Formula; Symmetry; System; measured; Functional; Remark; Result
CaMg₂S₃; C2/m; -; -; HSE06; -; "crystal density 2.643 g/cm³; mean NN distance 2.624 Å; lattice constant a 6.579 Å; unit cell dimension b 11.40 Å; c-axis length 6.569 Å; β angle of the conventional unit cell 109.4 °"
LaRhGa4Si2; P4/mmm; -; -; PBEsol; -; incompressibility 102 GPa
2H-silicon; -; -; Si (Fd-3m): refractive index 3.5 (typical value); mBJ; -; "strong-absorption onset (α = 10 μm⁻¹) 3.029 eV; reflectance R at λ = 589 nm 32.42 %; refractive index at a wavelength of 589 nm 3.645; k at 589 nm 0.000; refractive index at a wavelength of 193 nm 1.121; k at 193 nm 2.818"
CsK₂AsO₄; I4̄2m; uniaxial [110] strain of -0.5%; -; r2SCAN; -; "strain energy 0.022 meV per atom; axial stress under uniaxial loading (tensile positive) -0.073 GPa"
KUF₆; R3̄; -; -; SevenNet-0 (machine-learned potential); -; "C44 2.98 GPa; VRH Poisson's ratio 0.392; speed of sound (longitudinal, polycrystalline) 2.041 km/s; polycrystalline transverse sound velocity 0.861 km/s; elastic-constant Debye temperature T_D 110.7 K"
Nb₄V₄Ru₄Al₃Ga; P4̄3m; -; -; MS-PBEl; -; magnetization M 0.7 μ_B/atom
Cd₅HgS₃Te₃; Cm; +1.6% equibiaxial strain in (001); -; LAK; -; directionally averaged hole effective mass (harmonic mean) 0.283 m_e
LiSc₂OsO₆; P2₁/c; +1.5% equibiaxial strain in (001); -; PBEsol; -; magnetization M 0.3 μ_B/atom
Mg₂CoAl; P6₃/mmc; -; -; HISS; -; calculated VBM–CBM gap 0.0 eV
ordered SnSe₀.₇₅Te₀.₂₅; -; two-dimensional crystal, ε_biax = +2.25% in plane; -; GLLB-SC; -; calculated VBM–CBM gap 2.1 eV
MoPtGa; Cmmm; +2% uniaxial strain along [100], other dimensions held; -; HISS+SOC; -; density of states within about 0.2 eV of the Fermi energy 0.416 states/eV per atom
MgZr₂Pt₄Zn; R3̄m; -; -; PBEsol; -; lowest optical-branch frequency at the BZ center (negative for an imaginary mode) -29.47 cm-1
low cristobalite (silica); -; [001]–[110] shear strain: +1.5%; unstrained SiO2 (P42/mnm): optical gap 8.75 eV (single crystal, 290 K, optical absorption threshold); PBEsol+D3; -; calculated minimum direct band gap 5.776 eV
Au₉InSn₂; P4/mmm; -; -; PET-OMat-S (machine-learned potential); -; "C11 95.97 GPa; C12 87.33 GPa; C13 83.87 GPa; C33 83.34 GPa; C44 -14.76 GPa"
ScAl2Ga2N5; C2; -; -; PBEsol; doubtful: it relaxed to a cell whose proportions differ from the given one's by over 8%; effective mass of electrons 0.48 m_e
Ca₂CuInO₃S; P4/nmm; -; -; PBEsol; -; "strong-absorption onset (α = 10 μm⁻¹) 2.715 eV; reflectance R at λ = 589 nm 20.37 %; refractive index at a wavelength of 589 nm 2.632; k at 589 nm 0.173; refractive index at a wavelength of 193 nm 2.439; k at 193 nm 1.575"
ordered Ta₀.₅Nb₀.₅S₂; P1; -; -; vdW-DF-cx; doubtful: it includes the strain energy of another functional's geometry; total-energy difference E − E(ordered Pm) 0.754 meV per atom
PtNiAl₂; P4/mmm; ordering with P4/mmm symmetry, 33% of pairs unlike; -; r2SCAN; -; density of states within about 0.4 eV of the Fermi energy 0.398 states/eV per atom
Sc₆Mn₃AlGa₂C₃; C2/m; uniaxial [100] strain of -1.6%; -; r2SCAN; -; "lattice constant a 9.616 Å; unit cell dimension b 6.455 Å; c-axis length 7.403 Å; crystal density 4.682 g/cm³; mean NN distance 2.218 Å; distance from carbon to the closest atom in its first coordination shell 1.834 Å"
BaRhBiO₆; P3̄1m; -; -; MACE-MPA-0 (machine-learned potential); -; ΔE_f -1.4 eV per atom
scandium disilicide (ScSi₂); Cmcm; [010]–[100] shear strain: +3%; -; vdW-DF2; -; density of states within about 0.2 eV of the Fermi energy 0.401 states/eV per atom
CuAgAl₂S₂Te₂; C2; ordering with P1 symmetry, 50% of pairs unlike; -; OFR2; -; calculated VBM–CBM gap 1.1 eV
Hf₂Ti₂Mn₃Ir; Pmmm; +1.6% equibiaxial strain in (100); -; PBEsol; -; volume 15 A^3/atom
BaSr4Mg4; I4/mmm; -; -; SevenNet-l3i5 (machine-learned potential); doubtful: it relaxed to a cell whose proportions differ from the given one's by over 8%; lowest optical-branch frequency at the BZ center (negative for an imaginary mode) 17.16 cm-1